First-principles data

DFT (PBEsol) run on hexagonal Al5Co2 (P63/mmc, no. 194), biaxial ε∥ = +3%, (0001) plane finished: V/N = 14.1 Å^3/atom [experiment: unstrained Al5Co2 (P63/mmc): volume = 13.67 Å³/atom (diffraction)]
DFT (PBEsol) run on cubic perovskite potassium bismuthate, P = 2 GPa finished: V/N = 14.7 Å^3/atom
MACE-MPA-0+D3(BJ) (machine-learned potential) run on Li4TeSeO8 (Amm2), +1.5% biaxial strain in the (001) plane finished: V/N = 11.6 Å^3/atom
SevenNet-l3i5 (machine-learned potential) run on orthorhombic Al12NbTaTi2 (Pmmm, no. 47) finished: V/N = 16.0 Å^3/atom
DFT (PBEsol) run on rhombohedral Ru8GeSi7 (R3, no. 146) finished: V/N = 13.0 Å^3/atom
SCAN run on spinel cadmium aluminum selenide finished: V/N = 22.8 Å^3/atom [experiment: CdAl2Se4 (I-4): volume = 25.20 Å³/atom (diffraction)]
r2SCAN meta-GGA run on InNbTe4 (Imma) finished: V/N = 32.3 Å^3/atom
PET-OMat-S (machine-learned potential) run on GeSiO4 (P1), C2 order with 25% unlike pairs finished: V/N = 16.3 Å^3/atom
SevenNet-l3i5 (machine-learned potential) run on Mg2TeS (P4/mmm) finished: V/N = 22.3 Å^3/atom
GFN1-xTB (tight binding) run on SnGe2Si (Cm), Cm order with 62% unlike pairs finished: V/N = 25.5 Å^3/atom
PBE+rVV10L run on ZrSe2 (P-3m1) finished: V/N = 25.6 Å^3/atom
rev-vdW-DF2 run on BN (Fmm2), -1% uniaxial strain along [010] finished: V/N = 8.9 Å^3/atom [experiment: unstrained BN (F-43m): volume = 5.91 Å³/atom (diffraction)]
GFN1-xTB (tight binding) run on cubic Ga4ZnCdO8 (F-43m, no. 216), ε_[001] = +1%, uniaxial finished: V/N = 11.9 Å^3/atom
DFT (PBE) run on hexagonal PtIrMn6 (P-6m2, no. 187) finished: V/N = 11.9 Å^3/atom
WC run on WMoGeSi3 (Amm2) finished: V/N = 13.8 Å^3/atom
PET-OMat-S (machine-learned potential) run on trigonal SnSi3Ge4 (P3m1, no. 156) finished: V/N = 23.9 Å^3/atom
DFT-LDA run on cubic InK3Cl6 (Fm-3m, no. 225), P = 4.5 GPa finished: V/N = 25.9 Å^3/atom [experiment: InK3Cl6 (P21/c) at ambient pressure: volume = 27.65 Å³/atom (295 K, diffraction)]
PET-OMat-S (machine-learned potential) run on triclinic NiY6I10 (P-1, no. 2), ε_[001] = +0.75%, uniaxial finished: V/N = 38.7 Å^3/atom [experiment: unstrained NiY6I10 (P-1): volume = 36.06 Å³/atom (293 K, diffraction)]
DFT (PBEsol) run on trigonal dicalcium nitride hydride (P-3m1, no. 164) finished: V/N = 15.8 Å^3/atom [experiment: Ca2NH (Fd-3m): volume = 16.28 Å³/atom (293 K, diffraction)]
PW91 run on rhombohedral HgCd4Te5 (R3m, no. 160) finished: V/N = 36.4 Å^3/atom
DFT (PBE) run on RhCo3Si4 (R3) finished: V/N = 11.5 Å^3/atom
PBE+D3(BJ) run on hexagonal WTaS4 (P-6m2, no. 187), ε_[11-20] = +1.6%, uniaxial finished: V/N = 18.3 Å^3/atom
r2SCAN meta-GGA run on RuSi2 (Fm-3m) finished: V/N = 15.0 Å^3/atom
MACE-MPA-0 (machine-learned potential) run on hexagonal vanadium(II) selenide (P63/mmc, no. 194) (remark: not the ground state) finished: V/N = 17.9 Å^3/atom [experiment: volume = 16.59 Å³/atom (diffraction)]
DFT (PBE) run on Li2SrTa2O7 (I4/mmm), +3% uniaxial strain along [001] finished: V/N = 12.5 Å^3/atom [experiment: unstrained Li2SrTa2O7 (I4/mmm): volume = 11.83 Å³/atom (diffraction)]
PET-MAD-S 1.6 (machine-learned potential) run on CsAgO (I4/mmm), -1% biaxial strain in the (001) plane finished: V/N = 26.8 Å^3/atom [experiment: unstrained CsAgO (I4/mmm): volume = 26.96 Å³/atom (diffraction)]
DFT (PBEsol) run on α-dirubidium telluride (Pnma, no. 62) finished: V/N = 44.8 Å^3/atom
DFT (PBE) run on tetragonal Bi2MnY (I4/mmm, no. 139), biaxial ε∥ = +3%, (100) plane finished: V/N = 27.0 Å^3/atom
DFT (PBEsol) run on B2 CoTi finished: V/N = 12.7 Å^3/atom
SCAN run on rhombohedral ZrAl2BaO6 (R32, no. 155) finished: V/N = 10.8 Å^3/atom
DFT (PBE) run on Ba2Ru2N3F3 (Fmm2), +0.8% uniaxial strain along [100] finished: V/N = 19.6 Å^3/atom
CHGNet 0.3.0 (machine-learned potential) run on cubic ZnCd3S4 (P-43m, no. 215) finished: V/N = 24.7 Å^3/atom